Cu2Ga2ScY (P-3m1, trigonal) / DFT-HSE06 (remark: without LO-TO splitting) / highest phonon wavenumber at q = 0 (without LO–TO splitting) 237 cm⁻¹
Ag2Mg3Rh (P4/mmm, tetragonal) / DFT (LDA) (remark: without LO-TO splitting) / highest phonon wavenumber at q = 0 (without LO–TO splitting) 316 cm⁻¹
zinc selenide (ZnSe), -0.5% uniaxial strain along [110] / DFT-PBEsol (remark: without LO-TO splitting) / highest phonon wavenumber at q = 0 (without LO–TO splitting) 211 cm⁻¹ [observed: unstrained ZnSe (zinc blende, F-43m): highest zone-centre phonon = 205 cm⁻¹ (powder, 300 K, Raman scattering)]
SbSc2Sn (R-3m, rhombohedral) / DFT-HSE06 (remark: without LO-TO splitting) / highest phonon wavenumber at q = 0 (without LO–TO splitting) 243 cm⁻¹